compound; symmetry; system; theory; result; observed
ordered Mg0.5Hg0.5Se; R3m; -1% biaxial strain in the (10-10) plane; DFT (LDA); "ΔE vs. the undeformed cell 1.149 meV/atom; mean biaxial stress (tension positive) -0.667 GPa"; -
ZrSnAs2I2; P2/m; +1% biaxial strain in the (100) plane; PBE+D3(BJ); "a 6.514 Å; cell length b 3.939 Å; cell parameter along the c axis 6.963 Å; ρ 5.704 g/cm^3; mean nearest-neighbour (NN) spacing 2.765 Å; shortest bond length from Zr to its first coordination sphere 2.725 Å"; -
YPb3; Pm-3m; -; DFT (LDA); "polycrystalline longitudinal sound velocity 2.695 km/s; aggregate shear-wave velocity VS 1.129 km/s; Debye characteristic temperature from elastic data 127.6 K"; -
ordered Ba0.5Ca0.5F2; R-3m; +1.5% biaxial strain in the (11-20) plane, other dimensions held; HSE06@PBE; computed lowest direct bandgap 8.706 eV; -
bridgmanite (MgSiO3); -; +1.5% uniaxial strain along [100]; PET-MAD-S 1.6 (machine-learned potential); V/N 8 Å³ per atom; unstrained MgSiO3 (Pnma): volume 8.12 Å³/atom (diffraction)
PbCdZrTe4; R3m; -; SevenNet-l3i5 (machine-learned potential); heat of formation -0.5 eV atom⁻¹; -
Ca2TiMnO6; Fm-3m; on the lattice of Sr2TiMnO6; SevenNet-0 (machine-learned potential); bulk modulus B0 130 GPa; -
ordered W0.5Mo0.5Se2; -; sheet; HSE06@PBE; computed lowest direct bandgap 2.084 eV; -
ordered Sr0.5Ca0.5Hf0.5Zr0.5O3; F-43m; -; HSE06@PBE; computed lowest direct bandgap 5.383 eV; -
Ag6InSn; P4/mmm; +2% uniaxial strain along [001], other dimensions held; DFT-PBEsol; "density of states N(E) averaged over approximately EF ± 0.2 eV 0.311 states/eV per atom; ΔE vs. the undeformed cell 2.581 meV/atom; uniaxial stress (+ tensile, − compressive) 2.209 GPa"; -
NaAgClI; P4/mmm; -; DFT-PBEsol; "a 4.089 Å; cell parameter along the c axis 6.151 Å; ρ 4.735 g/cm^3; mean nearest-neighbour (NN) spacing 2.891 Å"; -
Ru2PtNi; P4/mmm; -; SevenNet-l3i5 (machine-learned potential); heat of formation 0.1 eV atom⁻¹; -